DFT results

Experimentally, Pt (Fm-3m) has a volume of 15.08 Å³/atom (diffraction). MS2 gives face-centered cubic platinum an average volume per atom of 14.9 Å³ per atom.
r2SCAN gives Zn2TeS (Cm) a volumetric mass density of 5.055 g/cc, a ⟨d_NN⟩ of 2.426 Å, a unit-cell parameter a of 15.08 Å, a lattice parameter b of 4.076 Å, a lattice parameter c of 7.011 Å and a conventional unit-cell parameter β of 117.7 °.
PBE+D3(BJ) predicts that a sheet of TaSTe (two layers, parallel, S over Ta) has a near-Fermi-level density of states (DOS, window half-width ≈ 0.2 eV) of 0.750 states/eV per atom and an interlayer binding energy of the bilayer of 0.598 J/m^2.
PBEsol gives monoclinic MgCdZn2O4 (No. 6) (1:1 superlattice) an avg. distance from Cd to its 4 NNs of 2.173 Å and an avg. distance from Mg to its 4 NNs of 2.000 Å.
PBE gives monoclinic YGaSc4N6 (No. 10) (1:1 superlattice) an avg. distance from Y to its 6 NNs of 2.343 Å and an avg. distance from Ga to its 6 NNs of 2.280 Å.
PBE gives monoclinic TiZrN2 (No. 12) a ΔH_f of -1.67 eV atom⁻¹.
PBEsol predicts that L10 NiPd (1:1 superlattice) has a magnetic moment of 0.54 μB per atom.
When Ag (P63/mmc) is measured, a = 2.886, c = 10 Å (diffraction). When Ag (phase not stated) is measured, the density is 10.5 g/cm³ (293 K, cubic). PBEsol gives 4H-silver (No. 194) a unit-cell parameter a of 2.872 Å, a lattice parameter c of 9.335 Å, a volumetric mass density of 10.75 g/cc, a ⟨d_NN⟩ of 2.863 Å and an avg. distance from Ag to its 12 NNs of 2.867 Å.
HSE03 gives an isolated sheet of cobalt dioxide (CoO2) (bilayer, one layer rotated by 180°, O directly above O) a magnetic moment of 0.33 μB per atom.
PBEsol predicts that Co2NiPtSi4 (Pmm2) (2 + 2 superlattice) has an average volume per atom of 11.9 Å³ per atom.
PBEsol gives trigonal Al2B2N2AsP (No. 156) (1:1 superlattice) a calculated band gap of 0.34 eV.
WC predicts that hexagonal NbAl5 (No. 182) has a calculated band gap of 0.00 eV.